## Ba(N3)2 (C2/m)
HSE06 results
calculated energy band gap: 5.0 eV

## monoclinic LiP$_{2}$SbSe$_{6}$ (P2$_{1}$, No. 4)
r2SCAN results
calculated energy band gap: 1.8 eV

## rhombohedral AlCu$_{4}$InMn$_{2}$ (R$\bar{3}$m, No. 166)
r2SCAN results
calculated energy band gap: 0.0 eV

## orthorhombic BeS$_{4}$Zn$_{3}$ (Pmm2, No. 25)
HSE06 results
calculated energy band gap: 3.9 eV

## CsBa2SnS4Cl (P21/c)
r2SCAN+rVV10 results
calculated energy band gap: 3.1 eV
lab value: CsBa2SnS4Cl (α, monoclinic): band gap = 2.6 eV

## tetragonal InNaPd$_{2}$ (I4/mmm, No. 139)
LDA results
calculated energy band gap: 0.0 eV

## orthorhombic H$_{3}$PdSc (Cmcm, No. 63)
r2SCAN results
calculated energy band gap: 0.0 eV

## rhombohedral CSY$_{2}$ (R$\bar{3}$m, No. 166)
HSE06 results
calculated energy band gap: 0.4 eV

## Ga2S3 (R-3m)
HSE06 results
calculated energy band gap: 1.0 eV
lab value: Ga2S3 (α): band gap = 3.42 eV (77 K, transmission and reflectivity)

## tetragonal Li$_{2}$MgSnTe$_{4}$ (I$\bar{4}$, No. 82)
HSE06 results
calculated energy band gap: 2.0 eV

## KAuTe (Pmma)
HSE06 results
calculated energy band gap: 1.2 eV

## cubic AsCa$_{3}$Cl$_{3}$ (Pm$\bar{3}$m, No. 221)
rev-vdW-DF2 results
calculated energy band gap: 1.7 eV

## tetragonal LiLuO$_{2}$ (I4$_{1}$/amd, No. 141)
HSE06 results
calculated energy band gap: 5.8 eV

## tetragonal NbO$_{5}$Ta (I4/mmm, No. 139)
HSE06 results
calculated energy band gap: 2.6 eV

## hexagonal K$_{3}$O$_{4}$Ta (P$\bar{6}$2m, No. 189)
r2SCAN results
calculated energy band gap: 3.6 eV

## rhombohedral AlF$_{3}$H$_{3}$K$_{2}$Li (R$\bar{3}$m, No. 166)
HSE06 results
calculated energy band gap: 4.8 eV

## α-antimony tritelluride
optB86b-vdW results
calculated energy band gap: 0.0 eV
lab value: band gap = 0.3 eV (rhombohedral)

## rhombohedral O$_{3}$Sr$_{2}$Tl$_{2}$ (R$\bar{3}$m, No. 166)
HSE06 results
calculated energy band gap: 2.7 eV

## rhombohedral NaRhTe$_{2}$ (R$\bar{3}$m, No. 166)
r2SCAN+rVV10 results
calculated energy band gap: 0.4 eV

## orthorhombic F$_{2}$La$_{3}$Si$_{3}$ (Amm2, No. 38)
r2SCAN+rVV10 results
calculated energy band gap: 0.0 eV

## Sr3SnSeS3 (Pmn21)
HSE06 results
calculated energy band gap: 0.8 eV

## tetragonal Na$_{2}$O$_{12}$P$_{4}$Sr (P4/nbm, No. 125)
r2SCAN results
calculated energy band gap: 6.3 eV

## CsBa2Nb3O10 (P4/mmm)
HSE06 results
calculated energy band gap: 2.8 eV
lab value: band gap = 3.25 eV (powder, diffuse reflectance)

## tetragonal lithium indium oxide
HSE06 results
calculated energy band gap: 3.5 eV
lab value: band gap = 4.0 eV (tetragonal, powder, UV-vis diffuse reflectance)